At the DFT-r2SCAN level, a neutral Co vacancy (site 1 of 3) in V3Co5 (Cmmm) (32-atom cell) shows a density of states within about 0.4 eV of the Fermi energy of 0.930 states/eV per atom, a spin polarization near EF of 6.93 %, a total spin magnetic moment of the cell of 8.593 μB and a largest local magnetic moment (spin contribution) of 1.174 μB.
According to SCAN+rVV10, As substituting for Pb (9-fold site) in Th5Pb4 (P63/mcm) (1 in 16) has a density of states within about 0.4 eV of the Fermi energy of 0.758 states/eV per atom.
At the DFT-r2SCAN level, Sb substituting for Bi (Sb_Bi) (9-fold site) in Ba7Bi3O2 (I4/mmm) (1 in 6) shows a density of states within about 0.4 eV of the Fermi energy of 0.456 states/eV per atom.
According to DFT-HSE06, C15 TaCo2 (Fd-3m) has a density of states within about 0.4 eV of the Fermi energy of 0.590 states/eV per atom, a spin polarization near EF of -21.85 % and a largest local magnetic moment (spin contribution) of 2.254 μB.
At the DFT-r2SCAN level, LaPtSiGe (Amm2) shows a density of states within about 0.4 eV of the Fermi energy of 0.339 states/eV per atom, a Voigt–Reuss–Hill shear modulus of 56.55 GPa, a VRH Young's modulus of 145.8 GPa, a mixing energy relative to LaPtGe2 and LaPtSi2 in the Cmcm structure of 9.424 meV atom⁻¹, a Poisson's ratio (Hill) of 0.289 and a longitudinal wave velocity of the polycrystalline aggregate of 4.646 km/s.
According to optB88-vdW, As substituting for S (As_S) (site 6 of 8) in Ta2WMoS8 (P3m1) (1 in 32) has a density of states within about 0.4 eV of the Fermi energy of 0.424 states/eV per atom.
According to DFT-PBEsol, Ba2Rh (P-3m1) has a density of states within about 0.4 eV of the Fermi energy of 0.655 states/eV per atom.
At the DFT-HSE06 level, a neutral missing Rh atom (v_Rh) (site 3 of 3) in Rh5Sn (Cmmm) (36-atom cell) shows a density of states within about 0.4 eV of the Fermi energy of 0.765 states/eV per atom.
At the DFT-r2SCAN level, the (001) facet of AuSb (Pnma) (11.2 Å film) (remark: doubtful) shows a density of states within about 0.4 eV of the Fermi energy of 0.482 states/eV per atom.
At the DFT (LDA) level, In4GeS3 (I4/mmm) (remark: doubtful) shows a density of states within about 0.4 eV of the Fermi energy of 0.259 states/eV per atom.
At the optB88-vdW level, Au substituting for Zr (Au_Zr) (8-fold site) in D88 Zr5Si3 (1 in 20) shows a density of states within about 0.4 eV of the Fermi energy of 0.581 states/eV per atom.
When FeB (Pnma) is measured, the ordered moment is 1.1 μB (for Fe, 4 K, magnetisation). According to DFT-PBEsol, FeB (Cmcm) has a density of states within about 0.4 eV of the Fermi energy of 0.786 states/eV per atom, a spin polarization near EF of -51.58 % and a largest local magnetic moment (spin contribution) of 1.167 μB.